[hybrid DFT (HSE06)] CLaN₂O₂Y [No. 156], at 15 GPa: mean atomic volume = 13.7 Å^3/atom
[DFT (PBEsol)] rock-salt TiC [Fm-3m], +0.75% uniaxial strain along [001]: mean atomic volume = 9.9 Å^3/atom [experimental value: unstrained TiC (Fm-3m): volume 10.13 Å³/atom (diffraction)]
[hybrid DFT (HSE06)] CdRh2Al [Fm-3m]: mean atomic volume = 14.7 Å^3/atom
[PET-MAD-S 1.6 (machine-learned potential)] CsBi2F7 [Cmmm], -0.75% uniaxial strain along [001]: mean atomic volume = 19.6 Å^3/atom